{"formula": "HfWO5", "sg": "I4mm", "xc": "PBE", "computed minimum vertical band gap [eV]": 1.607}
{"formula": "TaWRu2", "sg": "Pmmm", "case": "at 15 GPa", "xc": "PBEsol", "density of electronic states g(E) within roughly 0.2 eV on either side of the Fermi level [states/eV per atom]": 0.985, "mean Fermi speed [10⁵ m/s]": 4.521}
{"formula": "ZrRuSi", "sg": "P-62m", "case": "at 6 GPa", "xc": "PBE", "remark": "doubtful", "density of electronic states g(E) within roughly 0.2 eV on either side of the Fermi level [states/eV per atom]": 0.431}
{"formula": "Ga2Al2P3As", "sg": "Cm", "case": "+1.5% uniaxial strain along [001]", "xc": "HSE06@PBE", "computed minimum vertical band gap [eV]": 1.840}
{"formula": "MnB4O7", "sg": "Pmn21, No. 31", "xc": "PBE+U", "formation energy [eV atom⁻¹]": -2.7}
{"formula": "NaCl-type AgCl", "case": "(111) in-plane biaxial strain of +1.6%", "xc": "PBEsol", "wavenumber of the lowest-lying optical phonon at the Brillouin zone centre (negative if imaginary) [cm-1]": 104.9}
{"formula": "CoSi", "sg": "Fm-3m, No. 225", "xc": "PBEsol", "density of electronic states g(E) within roughly 0.2 eV on either side of the Fermi level [states/eV per atom]": 0.735, "mean Fermi speed [10⁵ m/s]": 4.365, "energy difference ΔE with respect to the P213 phase [meV/atom]": 762.2}
{"formula": "GeBi2Te4", "case": "sheet, both in-plane lattice constants changed by +0.8%", "xc": "PBEsol", "energy relative to the unstrained structure [meV/atom]": 0.953, "mean in-plane stress (σxx + σyy)/2 (negative in compression) [N/m]": 0.832}
{"formula": "Sn2SSe", "sg": "Pmm2", "xc": "r²SCAN+SOC", "average volume per atom [Å3/atom]": 26}
{"formula": "Lu2InGaO6", "sg": "P-3m1", "xc": "PBEsol", "formation energy [eV atom⁻¹]": -2.4}
{"formula": "corundum-type In2O3", "case": "(10-10) in-plane biaxial strain of -0.5%", "xc": "SevenNet-0 (machine-learned potential)", "average volume per atom [Å3/atom]": 13, "experiment": "unstrained In2O3 (R-3c): volume = 12.61 Å³/atom (diffraction)"}
{"formula": "WMoTe4", "sg": "P-6m2", "case": "+1.5% biaxial strain in the (0001) plane", "xc": "rev-vdW-DF2", "remark": "without LO-TO splitting", "highest phonon wavenumber at q = 0 (without LO–TO splitting) [cm-1]": 280}
{"formula": "ZnFeAsCl", "sg": "Cm, No. 8", "case": "(001) in-plane biaxial strain of +2.4%", "xc": "PBE", "maximum local spin moment [Bohr magnetons]": 3.072}
{"formula": "BN", "sg": "P-6m2, No. 187", "case": "(0001) in-plane biaxial strain of +2%", "xc": "rev-vdW-DF2", "wavenumber of the lowest-lying optical phonon at the Brillouin zone centre (negative if imaginary) [cm-1]": 53.58}
{"formula": "In3AlSb2P2", "sg": "Cmm2, No. 35", "case": "under 3 GPa", "xc": "HSE06", "computed Eg [eV]": 0.9}
{"formula": "MgLaGe", "sg": "I41md, No. 109", "xc": "r2SCAN", "density of electronic states g(E) within roughly 0.2 eV on either side of the Fermi level [states/eV per atom]": 0.695}
{"formula": "ZnMgSi2O6", "sg": "R3, No. 146", "xc": "r2SCAN", "computed Eg [eV]": 5.5}
{"formula": "B33 ZrCu", "xc": "AM05", "remark": "doubtful", "mean Fermi speed [10⁵ m/s]": 2.466}
{"formula": "Nb2SrC2", "sg": "P2/m, No. 10", "xc": "PET-OMat-S (machine-learned potential)", "formation energy [eV atom⁻¹]": 0.1}
{"formula": "PdNi3", "sg": "Cmmm", "xc": "PBEsol", "remark": "without LO-TO splitting", "highest phonon wavenumber at q = 0 (without LO–TO splitting) [cm-1]": 301}
{"formula": "ordered InP0.5Sb0.5", "sg": "R3m, No. 160", "xc": "PBEsol", "formation energy [eV atom⁻¹]": -0.1}
{"formula": "SnSSe", "sg": "Cm, No. 8", "case": "(001) in-plane biaxial strain of -2%", "xc": "LDA", "orientationally averaged effective hole mass (harmonic average) [m₀]": 0.407}
{"formula": "PbZnSeTe", "sg": "R3m", "xc": "MACE-MPA-0 (machine-learned potential)", "stiffness matrix element C11 [GPa]": 17.73, "stiffness matrix element C12 [GPa]": 42.59, "stiffness matrix element C13 [GPa]": -2.80, "stiffness matrix element C33 [GPa]": 12.51, "stiffness matrix element C44 [GPa]": -21.90}
{"formula": "Zn5HgS3Se3", "sg": "P3m1, No. 156", "xc": "PBE", "average electron effective mass [m₀]": 0.10}
{"formula": "MoHfC", "sg": "P3m1, No. 156", "xc": "r2SCAN", "density of electronic states g(E) within roughly 0.2 eV on either side of the Fermi level [states/eV per atom]": 0.493, "mean Fermi speed [10⁵ m/s]": 2.184}
{"formula": "Sn2Cu3Ag3", "sg": "Pm, No. 6", "xc": "PBEsol", "average volume per atom [Å3/atom]": 16}
{"formula": "KCdF3", "sg": "P4/mmm", "case": "on the lattice of KCoF3", "xc": "r2SCAN", "⟨dNN⟩ [Å]": 2.180, "Cd-site bond length averaged over the 6 nearest neighbours [Å]": 2.017}
{"formula": "Ti2Pd2GeSi", "sg": "Pmn21", "xc": "PBE", "density [g/cc]": 7.371, "⟨dNN⟩ [Å]": 2.519, "a [Å]": 3.832, "lattice parameter b [Å]": 6.399, "c-axis length [Å]": 7.521, "Pd-site bond length averaged over the 12 nearest neighbours [Å]": 2.789}
{"formula": "ScAlN2", "sg": "P4/mmm", "xc": "MACE-MPA-0 (machine-learned potential)", "arithmetic mean of the Voigt and Reuss shear moduli [GPa]": 152.6, "VRH Young's modulus [GPa]": 373.1, "stiffness matrix element C11 [GPa]": 460.8, "stiffness matrix element C12 [GPa]": 77.43, "stiffness matrix element C13 [GPa]": 146.5, "stiffness matrix element C33 [GPa]": 359.9}
{"formula": "SnCu", "sg": "R-3m", "case": "on the lattice of AlCu", "xc": "PBEsol", "computed Eg [eV]": 0.0}
{"formula": "TaBiSr2O6", "sg": "Pmm2, No. 25", "xc": "PET-OMat-S (machine-learned potential)", "average volume per atom [Å3/atom]": 17}
{"formula": "T′-CuLa2O4", "xc": "rSCAN", "remark": "doubtful", "density of electronic states g(E) within roughly 0.2 eV on either side of the Fermi level [states/eV per atom]": 0.104}